DFT results

r2SCAN run on Sc₂Ge₂SeS₄ [P3̄m1] finished: modulus of rigidity = 19 GPa, modulus of elasticity = 47 GPa
r2SCAN run on AgGaSnSiP4 [I-4], (100) surface finished: valence band maximum below the vacuum level = 5.25 eV
a photodiode's simulation (drift-diffusion, with HSE06's gap and AMSET on r2SCAN's bands) run on YInS₂ [R3̄m], wavelength: 355, thickness: 2000, diameter: 50, bias: 3, gap: HSE06, bands: semilocal finished: photodiode f_3dB = 1.64 GHz, QE (λ = 355 nm) = 100 %, product of 3 dB bandwidth and QE = 1.64 GHz, photocurrent density at saturation = 224.3 A/cm²
r2SCAN's bands fitted to HSE06's (with spin-orbit coupling) run on Li₃ScTi₄Co₂Ni₃Ge₅ [P1] finished: band gap (+) or band overlap (−) of the band structure used, in HSE06 with SOC = 1.17 eV
r2SCAN run on AuO2 [P42/mnm] finished: magnetization M = 0.00 μB/atom
HSE06 run on TlAuGeTe₃ [I422] finished: calculated smallest valence-to-conduction band separation at the same k-point = 1.11 eV, calculated energy gap including spin-orbit interaction = 0.92 eV
isotropic Eliashberg theory in PBEsol run on Sn3As2Te [P-3m1] finished: superconducting critical temperature Tc from the isotropic Eliashberg equations = 3.8 K
HSE06+D3 run on γ-GaSe [R3m] finished: calculated smallest valence-to-conduction band separation at the same k-point = 1.81 eV, calculated energy gap including spin-orbit interaction = 1.71 eV, crystal density = 5.21 g/cm³, energy relative to the most stable decomposition products = -85 meV/atom; vs experiment: band gap = 2.1 eV (Photoluminescence), band gap = 2.0 eV; GaSe (hexagonal, layered): density = 5.03 g/cm³